Computed values

Compound & Symmetry & System & Functional & Remark & Result & experiment \\
\hline
BeZn6Se7 & R3m & - & PET-OMat-S (machine-learned potential) & - & elastic modulus C44 25.49 GPa; VRH Poisson's ratio 0.285; longitudinal wave velocity of the polycrystalline aggregate 4.387 km/s; transverse elastic wave velocity in the polycrystal 2.407 km/s; Debye temperature from elastic constants 282.1 K & - \\
MnHfF6 & R-3 & - & TM & doubtful: it includes the strain energy of another functional's geometry & formation enthalpy -3.32 eV atom⁻¹ & - \\
silver indium diselenide & R-3m & +2% axial strain in the [11-20] direction & GGA-PBEsol & - & N(E) within ~0.2 eV of E_F 0.366 states/eV per atom; Fermi-surface average of v_F 4.730 10⁵ m/s; strain-induced change in total energy 1.705 meV per atom; uniaxial stress (tension positive) 1.375 GPa & - \\
table salt & R3m & - & r²SCAN & - & mean atomic volume 29.0 Å^3/atom & NaCl (Fm-3m): volume 22.43 Å³/atom (298 K, diffraction) \\
CdSnSeTe & I-4m2 & - & MACE-MPA-0 (machine-learned potential) & without LO-TO splitting & highest-frequency Γ mode without LO–TO splitting 121 1/cm & - \\
Ag2SnCl6 & R-3 & -3% biaxial strain in the (0001) plane & PET-OMAD-S+D3(BJ) (machine-learned potential) & - & strain-induced change in total energy 8.173 meV per atom; mean in-plane stress (negative in compression) -2.028 GPa & - \\
CsK2TlCl4 & P2/m & +0.5% biaxial strain in the (010) plane & HSE & - & calculated band gap 4.93 eV & - \\
RbGeO & I4/mmm & - & r²SCAN & - & formation enthalpy -0.92 eV atom⁻¹ & - \\